| compound | space group | system | experiment | functional | remark | result |
|---|---|---|---|---|---|---|
| Y$_{3}$Ni$_{2}$PdBi$_{3}$ | Pmm2, No. 25 | - | - | HSE06 | - | calculated band gap 0.00 eV |
| ZnBeO2 | I-42d | - | - | r²SCAN | - | density 4.91 g/cm³; energy above competing phases 43 meV/atom; cohesive energy 4.98 eV/atom |
| Ca$_{3}$Be$_{4}$Zn$_{2}$As$_{6}$ | P$\bar{3}$m1, No. 164 | - | - | r²SCAN+rVV10 | - | density 4.39 g/cm³; energy above competing phases 21 meV/atom; cohesive energy 3.69 eV/atom |
| Cl–Si(O)(O)–CH$_{2}$–Si–F dimer under −1% strain | - | - | - | Quantum ESPRESSO (PBE, equivalent core) | - | Si 2p shift of the right atom 1.48 eV |
| GaSb:Cd ([Cd] = 10^19.83 cm⁻³, growth temperature 450 °C, anion share 0.83) | - | - | - | VASP (PBEsol with hybrid band edges) | - | log10 of the holes per cm³ 19.83; log10 of the compensating charge per cm³ 15.71; supersaturation 0.110 eV |
| La$_{2}$Pt$_{2}$In | P4/mbm, No. 127 | - | - | r²SCAN | - | energy of formation -1.16 eV/atom |
| NaSi$_{2}$H | P3m1, No. 156 | - | - | r²SCAN | - | volume 17.4 Å³/atom |
| Zr$_{3}$Al | Pm$\bar{3}$m, No. 221 | - | - | r²SCAN | - | energy of formation -0.31 eV/atom |
| rock-salt CsBr | Fm-3m | - | CsBr (Pm-3m): density = 4.4322 g/cm³ (300 K), cohesive energy = 591 kJ/mol, or 3.06 eV per atom (heats of formation) | r²SCAN | - | density 3.61 g/cm³; energy above competing phases 6 meV/atom; cohesive energy 3.03 eV/atom |
| BeGa$_{2}$Se$_{4}$ | P$\bar{4}$2m, No. 111 | - | - | HSE06+D3 | - | calculated least direct gap 2.39 eV; density 5.19 g/cm³; energy above competing phases 5 meV/atom |
| SrYPd$_{2}$ | P4/mmm, No. 123 | H in an interstitial position ($\mathrm{H_{i}}$) | - | r²SCAN | - | binding energy of one added H atom 0.57 eV; volume that one added H atom takes up 1.7 Å³; change of the cell's net moment with one H atom added 0.00 μB |
| K$_{2}$Be$_{3}$Te$_{4}$ | C222, No. 21 | - | - | HSE06 | - | calculated band gap 2.76 eV |
| GaSb, doped with 10^20.62 cm⁻³ Zn, grown at 700 °C with anion share 0.75 | - | - | - | Our DFT code (r²SCAN) | - | log10 of the holes per cm³ 20.62 |
| LiBO2 | I-42d | - | LiBO2 (P21/c): density = 2.18 g/cm³ | r²SCAN | - | density 2.89 g/cm³; energy above competing phases -17 meV/atom; cohesive energy 5.89 eV/atom |
| AgCoS$_{2}$ | R3m, No. 160 | (10$\bar{1}$4) surface plane, no spin | - | r²SCAN+rVV10 | may be polar | surface energy 0.73 J/m2 |
| SrNdGaO4 | I4mm | - | - | r²SCAN | - | density 6.68 g/cm³; energy above competing phases 4 meV/atom |
| Ca$_{2}$MgSi$_{2}$O$_{7}$ | P$\bar{4}$2$_{1}$m, No. 113 | - | - | r²SCAN+U, scaled to measurement | - | energy of Mn²⁺'s emission from r2SCAN+U 2.41 eV |
| K7CuSc8Cl16F16 | Fmm2 | - | - | r²SCAN | - | density 2.47 g/cm³; energy above competing phases 18 meV/atom; cohesive energy 4.72 eV/atom |
| 2H-SnS$_{2}$ | P$\bar{3}$m1, No. 164 | - | - | r²SCAN+rVV10 | - | net moment 0.00 μB/atom |
| calculated Ga$_{4}$AsSb$_{3}$ structure | - | - | - | VASP (HSE06, coarse mesh) | - | radiative coefficient B 0.783 10⁻¹⁰ cm³/s; log10 of the direct electron Auger coefficient Cn -29.92 cm⁶/s; height of the lowest X or L valley -0.220 eV |
| Si(111) surface with 2/3 ML of H and 1/3 ML of Cl | - | - | - | VASP (HSE06) | - | electron affinity 4.39 eV |
| AcPtSn | P2$_{1}$/c, No. 14 | - | - | r²SCAN+rVV10 | - | volume 27.1 Å³/atom |
| YBiO$_{2}$Br$_{2}$ | Pmma, No. 51 | - | - | HSE06 | - | calculated least direct gap 4.89 eV |
| RbLuO$_{2}$ | R$\bar{3}$m, No. 166 | - | - | HSE06 | - | calculated least direct gap 5.16 eV |
| SnSi$_{4}$O(AsO$_{4}$)$_{6}$ | R3, No. 146 | - | - | r²SCAN | - | density 3.57 g/cm³; energy above competing phases 43 meV/atom; cohesive energy 4.90 eV/atom |
| cation-first CdS-on-GaAs heterojunction at a strain of +0% | - | - | - | PBEsol | - | size of the barrier's strain 2.82 % |
| K$_{2}$PdO$_{2}$ | Immm, No. 71 | (001) surface plane | - | r²SCAN+rVV10 | - | surface energy 0.59 J/m2 |
| Lu$_{2}$MgSe$_{4}$ | Fd$\bar{3}$m, No. 227 | - | - | r²SCAN+rVV10 | - | volume 26.5 Å³/atom |
| electron-doped CN/Ge$_{1}$Si$_{1}$Ge$_{1}$Si$_{1}$/F (ε = −3%, n = 8.3×10¹² cm⁻²) | - | - | - | Quantum ESPRESSO (PBE, charged gate) | - | Stark shift of the gap -22 meV; gate voltage -2.75 V; capacitance-equivalent thickness 1.78 nm |
| Ge: germanium with 1 B and 1 N added, and 3 Ge removed, in charge state −1, structure d27bec | - | - | - | Our DFT code (PBEsol) | - | energy from the start -0.34 eV |
| aluminum-doped 4H-SiC with a doping concentration of 10^17.8 cm⁻³, annealed at 1200 °C after growth at 1450 °C, an anion share of 1 and a hydrogen pressure of 10^−1 bar | - | - | - | HSE06 defect energies in mass action | hydrogen from H2 or its compound with the anion, whichever gives it the lower chemical potential; in holes, at the solubility limit | log10 of the doping limit per cm³ 17.98 |
| HgIn$_{2}$Se$_{4}$ | I$\bar{4}$2m, No. 121 | - | HgIn2Se4 (I-4): band gap = 1.58 eV (experimental column of Table 2) | HSE06 | - | calculated least direct gap 1.37 eV |